Calculated properties

Ag<sub>2</sub>MoO<sub>4</sub> in Fd-3m, cubic | hybrid DFT (HSE06) | calculated direct gap E<sub>g</sub>^dir 3.60 eV [experimental value: optical gap 3.38 eV (the highest of five samples, the lowest being 3.30 eV, at an unstated temperature, by diffuse reflectance, on a powder)]
BeAlSiO<sub>4</sub>(OH) in P2<sub>1</sub>/c, monoclinic | hybrid DFT (HSE06) | calculated direct gap E<sub>g</sub>^dir 7.71 eV
Li<sub>2</sub>CdGeO<sub>4</sub> in Pmn2<sub>1</sub>, orthorhombic | hybrid DFT (HSE06) | calculated direct gap E<sub>g</sub>^dir 4.34 eV | calculated SOC-corrected band gap 4.18 eV
PbPr2Ge2S8 in Cc | hybrid DFT (HSE06) (remark: 4f levels left out) | calculated direct gap E<sub>g</sub>^dir 3.07 eV | calculated SOC-corrected band gap 2.81 eV
KCaCuMg<sub>2</sub>V<sub>3</sub>O<sub>12</sub> in C2/c, monoclinic | r2SCAN+U | calculated direct gap E<sub>g</sub>^dir 1.82 eV
ZnBeTe<sub>2</sub> in P-4m2, tetragonal | hybrid DFT (HSE06) | calculated direct gap E<sub>g</sub>^dir 2.81 eV | calculated SOC-corrected band gap 2.24 eV
MgHgSi2As4 in I-4 | hybrid DFT (HSE06) | calculated direct gap E<sub>g</sub>^dir 1.49 eV | calculated SOC-corrected band gap 1.42 eV
Y<sub>2</sub>Si<sub>3</sub>O<sub>9</sub> in P6<sub>3</sub>/mcm, hexagonal | hybrid DFT (HSE06) | calculated direct gap E<sub>g</sub>^dir 6.57 eV | calculated SOC-corrected band gap 6.38 eV
Na<sub>2</sub>BaCuV<sub>2</sub>O<sub>8</sub> in C2/c, monoclinic | DFT (r2SCAN) | calculated direct gap E<sub>g</sub>^dir 1.77 eV
NbVO<sub>4</sub> in Pbcn, orthorhombic | hybrid DFT (HSE06) | calculated direct gap E<sub>g</sub>^dir 1.93 eV | crystal density 5.38 g/cc | signed distance to the hull of all other phases (positive above) 54 meV per atom
LiCoCrO<sub>4</sub> in Imma, orthorhombic | hybrid DFT (HSE06) | calculated direct gap E<sub>g</sub>^dir 2.09 eV | crystal density 4.65 g/cc | signed distance to the hull of all other phases (positive above) 70 meV per atom
Sm<sub>3</sub>Au<sub>3</sub>Bi<sub>4</sub> in I-43d, cubic | hybrid DFT (HSE06) (remark: 4f levels left out) | calculated direct gap E<sub>g</sub>^dir 0.82 eV
ordered In<sub>0.5</sub>Al<sub>0.5</sub>Sb in P-4m2, tetragonal | hybrid DFT (HSE06) | calculated direct gap E<sub>g</sub>^dir 1.27 eV
Ag<sub>2</sub>SnTeS<sub>2</sub> in Cmc2<sub>1</sub>, orthorhombic | hybrid DFT (HSE06) | calculated direct gap E<sub>g</sub>^dir 1.10 eV | calculated SOC-corrected band gap 1.05 eV
BaAuO<sub>2</sub> in C2/m, monoclinic | hybrid DFT (HSE06) | calculated direct gap E<sub>g</sub>^dir 2.99 eV
GaAl<sub>2</sub>N<sub>3</sub> in Cm, monoclinic | hybrid DFT (HSE06) | calculated direct gap E<sub>g</sub>^dir 4.68 eV | calculated SOC-corrected band gap 4.68 eV [experimental value: GaAl2N3 (alloy, P63mc): band gap 4.87 eV (film, optical transmittance and reflectance)]
Ba(OH)Br in Pnma | hybrid DFT (HSE06) | calculated direct gap E<sub>g</sub>^dir 5.75 eV
Ba<sub>2</sub>MnS<sub>3</sub> in Pnma, orthorhombic | DFT (r2SCAN) | calculated direct gap E<sub>g</sub>^dir 2.05 eV
SrZrF6 in Cmme | hybrid DFT (HSE06) | calculated direct gap E<sub>g</sub>^dir 8.72 eV | calculated SOC-corrected band gap 8.72 eV
AlPSe<sub>4</sub> in I222, orthorhombic | hybrid DFT (HSE06) | calculated direct gap E<sub>g</sub>^dir 2.90 eV | crystal density 3.00 g/cc
Ca<sub>3</sub>BiP in Pm-3m, cubic | hybrid DFT (HSE06) | calculated direct gap E<sub>g</sub>^dir 0.62 eV
Ga<sub>4</sub>GeSb<sub>2</sub>Te in I-42m, tetragonal | r2SCAN+rVV10 | calculated direct gap E<sub>g</sub>^dir 0.56 eV
LiMnO<sub>4</sub>·3H<sub>2</sub>O in P6<sub>3</sub>mc, hexagonal | DFT (r2SCAN) | calculated direct gap E<sub>g</sub>^dir 2.42 eV
CuMg<sub>2</sub>InS<sub>4</sub> in I-42m, tetragonal | hybrid DFT (HSE06) | calculated direct gap E<sub>g</sub>^dir 2.41 eV